DFT results

With r2SCAN+D3(BJ), we obtain for CH3Cl3Sn (Pnma) (under 4 GPa pressure) an average volume per atom of 15.5 A^3/atom. In experiments on CH3Cl3Sn (Pnma) at ambient pressure, the volume is 20.38 Å³/atom (293 K, diffraction).

Calculations on SrSc2S3O (Cmc21) (+1.5% biaxial strain in the (001) plane) with HSE06 yield an average volume per atom of 20.0 A^3/atom.